DFT results

| Compound | Symmetry | System | Theory | Remark | Result | measured |
|---|---|---|---|---|---|---|
| ZnInAlSeS₃ | P1, triclinic | - | PBEsol | - | bulk modulus 41 GPa | - |
| ZrCuAg2 | I4/mmm | - | PBEsol | - | lowest optical-branch frequency at the BZ center (negative for an imaginary mode) 119.6 1/cm | - |
| YTeI | P4/nmm, tetragonal | - | PBEsol | doubtful | average ε_∞ 11.45; n_avg (long-wavelength limit, mean over directions) 3.384 | - |
| L10 MnPd | P4/mmm, tetragonal | - | r²SCAN | not the ground state | ρ 8.914 g/cm3; mean nearest-neighbour (NN) spacing 2.698 Å; length of lattice vector a 3.015 Å; c-axis lattice parameter 3.306 Å; mean Mn-site bond distance (CN = 12) 2.804 Å | a = 2.877, c = 3.585 Å (diffraction) |
| scheelite-type strontium molybdate | - | - | HSE06+BSE | - | binding energy of the lowest zero-momentum exciton 1.766 eV; first bright exciton energy E_X 3.791 eV; real part of the complex refractive index at 589 nm with excitonic effects 1.978 | refractive index 1.94 (scheelite, single crystal) |
| Cu2Al | P-3m1 | - | r²SCAN+SOC | - | cell volume per atom 12.3 A^3/atom | - |
| GaB2N2P | I-4m2 | - | PBEsol | doubtful | static dielectric constant ε_0 11.8 | - |
| La₂Pt₂Hg | Immm, orthorhombic | keeping the La₂Pt₂Zn lattice | r²SCAN | - | lowest optical-branch frequency at the BZ center (negative for an imaginary mode) 49.78 1/cm | - |